{"compound": "zinc-blende InAs", "space_group": "F-43m", "system": "-1% biaxial strain in the (001) plane", "method": "GGA-PBE", "remark": "without LO-TO splitting", "highest zone-center phonon [cm⁻¹]": 203, "experiment": "unstrained InAs (F-43m): highest zone-centre phonon 214.8 cm⁻¹"}
{"compound": "GaAlNAs", "space_group": "P3m1", "system": "+2% biaxial strain in the (0001) plane", "method": "GGA-PBEsol", "remark": "without LO-TO splitting", "highest zone-center phonon [cm⁻¹]": 659}
{"compound": "rock salt TaC", "system": "under an applied pressure of 2.5 GPa", "method": "GGA-PBE", "remark": "without LO-TO splitting", "highest zone-center phonon [cm⁻¹]": 548}
{"compound": "Cu5NiSn2", "space_group": "Amm2", "method": "PET-OMat-S (machine-learned potential)", "remark": "without LO-TO splitting", "highest zone-center phonon [cm⁻¹]": 222}
{"compound": "hexagonal FeTe", "method": "GGA-PBEsol", "remark": "without LO-TO splitting", "highest zone-center phonon [cm⁻¹]": 204}
{"compound": "TiGe", "space_group": "F-43m", "system": "on the lattice of PbGe", "method": "GGA-PBEsol", "remark": "without LO-TO splitting", "highest zone-center phonon [cm⁻¹]": 156}
{"compound": "Ba3Al2Pb2", "space_group": "Immm", "method": "vdW-DF-C09", "remark": "without LO-TO splitting", "highest zone-center phonon [cm⁻¹]": 373}
{"compound": "InAlPSb", "space_group": "Pmm2", "method": "GGA-PBE", "remark": "without LO-TO splitting", "highest zone-center phonon [cm⁻¹]": 349}
{"compound": "ScInN2", "space_group": "R-3m", "system": "-4.5% uniaxial deformation along [0001]", "method": "RPBE", "remark": "without LO-TO splitting", "highest zone-center phonon [cm⁻¹]": 567}
{"compound": "cubic ZrO2", "space_group": "Fm-3m", "system": "at 16 GPa", "method": "PET-OMAD-S (machine-learned potential)", "remark": "without LO-TO splitting", "highest zone-center phonon [cm⁻¹]": 613, "experiment": "ZrO2 (monoclinic, P21/c) at ambient pressure: highest zone-centre phonon 757 cm⁻¹ (highest Raman-active mode, Raman spectroscopy)"}
{"compound": "PdNi3", "space_group": "Pmmm", "method": "GGA-PBE", "remark": "without LO-TO splitting", "highest zone-center phonon [cm⁻¹]": 254}
{"compound": "Sc3LaN", "space_group": "Pm-3m", "method": "MACE-MPA-0 (machine-learned potential)", "remark": "without LO-TO splitting", "highest zone-center phonon [cm⁻¹]": 190}
{"compound": "ScTiN2", "space_group": "P4/mmm", "method": "LDA", "remark": "without LO-TO splitting", "highest zone-center phonon [cm⁻¹]": 626}
{"compound": "cristobalite-type BAsO4", "system": "+3% strain along [110], no Poisson relaxation", "method": "PET-OMAD-S+D3(BJ) (machine-learned potential)", "remark": "without LO-TO splitting", "highest zone-center phonon [cm⁻¹]": 919}
{"compound": "CsPbCl3", "space_group": "Pm-3m", "system": "in the unit cell of CsPbBr3", "method": "PET-OMAD-S (machine-learned potential)", "remark": "without LO-TO splitting", "highest zone-center phonon [cm⁻¹]": 68}
{"compound": "Ti3Ta2VN6", "space_group": "Amm2", "method": "PET-OMat-S (machine-learned potential)", "remark": "without LO-TO splitting", "highest zone-center phonon [cm⁻¹]": 694}
{"compound": "B2 LaMg", "space_group": "Pm-3m", "method": "r²SCAN", "remark": "without LO-TO splitting", "highest zone-center phonon [cm⁻¹]": 201}
{"compound": "Ba2TiSnO6", "space_group": "Pmm2", "system": "(001) in-plane biaxial strain of -1%", "method": "GGA-PBE", "remark": "without LO-TO splitting", "highest zone-center phonon [cm⁻¹]": 690}
{"compound": "LaLuF6", "space_group": "P2/m", "method": "PET-MAD-S 1.6 (machine-learned potential)", "remark": "without LO-TO splitting", "highest zone-center phonon [cm⁻¹]": 459}
{"compound": "IrCu3Al8", "space_group": "C2", "method": "MACE-MPA-0 (machine-learned potential)", "remark": "without LO-TO splitting", "highest zone-center phonon [cm⁻¹]": 331}
{"compound": "VSSe", "system": "nanosheet, in-plane ε_xx = ε_yy = +0.5%", "method": "GGA-PBE", "remark": "without LO-TO splitting", "highest zone-center phonon [cm⁻¹]": 401}
{"compound": "Ga3Al2P5", "space_group": "I-4m2", "method": "GGA-PBE", "remark": "without LO-TO splitting", "highest zone-center phonon [cm⁻¹]": 448}
{"compound": "Pb2HfTiO6", "space_group": "Pmm2", "system": "(001) in-plane biaxial strain of +0.5%", "method": "PET-MAD-S 1.6 (machine-learned potential)", "remark": "without LO-TO splitting", "highest zone-center phonon [cm⁻¹]": 706}
{"compound": "Ga2AlAs3", "space_group": "P3m1", "system": "+2.4% biaxial strain in (0001), no Poisson relaxation", "method": "GGA-PBEsol", "remark": "without LO-TO splitting", "highest zone-center phonon [cm⁻¹]": 349}
{"compound": "CaSrHf2O6", "space_group": "P4/mmm", "method": "MACE-MPA-0 (machine-learned potential)", "remark": "without LO-TO splitting", "highest zone-center phonon [cm⁻¹]": 825}
{"compound": "Mg3SeTe2", "space_group": "Imm2", "system": "(010) in-plane biaxial strain of +2.25%", "method": "LDA", "remark": "without LO-TO splitting", "highest zone-center phonon [cm⁻¹]": 282}
{"compound": "CuSbF4", "space_group": "Cmmm", "method": "LDA", "remark": "doubtful; without LO-TO splitting", "highest zone-center phonon [cm⁻¹]": 419}
{"compound": "TaVO4", "space_group": "Cmmm", "system": "in the unit cell of TaWO4", "method": "GGA-PBE", "remark": "without LO-TO splitting", "highest zone-center phonon [cm⁻¹]": 587}
{"compound": "Li2ThN2", "space_group": "P-3", "system": "under an applied pressure of 6 GPa", "method": "r²SCAN", "remark": "without LO-TO splitting", "highest zone-center phonon [cm⁻¹]": 602}
{"compound": "WMoS2Se2", "system": "nanosheet", "method": "PET-MAD-S 1.6+D3(BJ) (machine-learned potential)", "remark": "without LO-TO splitting", "highest zone-center phonon [cm⁻¹]": 398}
{"compound": "HgZnS2", "space_group": "P3m1", "system": "-1.2% biaxial strain in the (0001) plane", "method": "LDA", "remark": "without LO-TO splitting", "highest zone-center phonon [cm⁻¹]": 350}
{"compound": "CdZnAsI", "space_group": "R3m", "system": "-3% biaxial strain in (0001), no Poisson relaxation", "method": "PET-OMAD-S (machine-learned potential)", "remark": "without LO-TO splitting", "highest zone-center phonon [cm⁻¹]": 266}